## CuIn₂WO₄ (P2/m, #10)
r²SCAN results
net spin moment: 0.00 μB/atom

## Ti₂Ga₂N (P3̄m1, #164)
r²SCAN results
mass density: 6.10 g/cm³
energy above the convex hull of competing phases: 118 meV/atom
cohesive energy per atom: 4.93 eV per atom
electronic DOS g(EF): 0.42 per eV per atom

## Ni2Mo3O8 (P63mc)
r2SCAN+U results
remark: the magnetic order is undecided
maximum local moment m_max: 1.70 Bohr magnetons
volume magnetization μ0M: 0.33 T
FM stabilisation energy against the most favourable competing order: -1 meV per magnetic atom
experiment: ordered moment 1.47 μB (hexagonal, polar honeycomb M2Mo3O8 type, single crystal, for Ni, 2 K, single-crystal neutron diffraction)

## MgSn₅N₄ (P3m1, #156)
r2SCAN+rVV10 results
mass density: 6.08 g/cm³
energy above the convex hull of competing phases: 63 meV/atom
cohesive energy per atom: 4.00 eV per atom
electronic DOS g(EF): 0.18 per eV per atom